Calculated properties

DFT (PBEsol) run on orthorhombic NiPtMoMn (Pmmm) (remark: doubtful) finished: net spin moment = 0.27 μ_B/atom
DFT (r2SCAN) run on tetragonal Ni₂PtMnW₂ (P4mm) (remark: not the ground state) finished: net spin moment = 0.66 μ_B/atom
DFT (PBEsol) run on orthorhombic Al₄CuMn₃ (Pmmm), +2.4% biaxial strain in the (001) plane, other dimensions held finished: net spin moment = 0.77 μ_B/atom
TASK run on orthorhombic TiCuIn₂S₄ (Amm2), on the lattice of In2CuMnS4 finished: net spin moment = 0.12 μ_B/atom
LAK run on cubic CoO (Fm3̄m), +1.6% biaxial strain in the (110) plane, other dimensions held (remark: not the ground state) finished: net spin moment = 1.50 μ_B/atom
DFT (r2SCAN) run on hexagonal GdF₃ (P6₃/m) finished: net spin moment = 1.75 μ_B/atom; vs experiment: GdF3 (Pnma): saturation moment per atom = 1.75 μB (powder, 2 K, VSM magnetometry)
hybrid DFT (HSE06) run on FePt2Pd (Pmmm), on the lattice of FePt2Ni finished: net spin moment = 1.11 μ_B/atom
DFT (PBEsol) run on triclinic Ni₃Pt₃Mn₂ (P1) finished: net spin moment = 0.00 μ_B/atom
AM05 run on cubic OsCoBa₂O₆ (Fm3̄m) (remark: not the ground state) finished: net spin moment = 0.41 μ_B/atom
MVS run on cubic NbFePb₂O₆ (Fm3̄m), +1.6% uniaxial strain along [110] (remark: not the ground state) finished: net spin moment = 0.50 μ_B/atom
SOGGA run on tetragonal NiPb₃N₂O (P4/mmm) finished: net spin moment = 0.04 μ_B/atom
DFT (r2SCAN) run on rhombohedral Fe₈TiHf₃ (R3m), +1.5% biaxial strain in the (10-10) plane, other dimensions held (remark: doubtful) finished: net spin moment = 1.23 μ_B/atom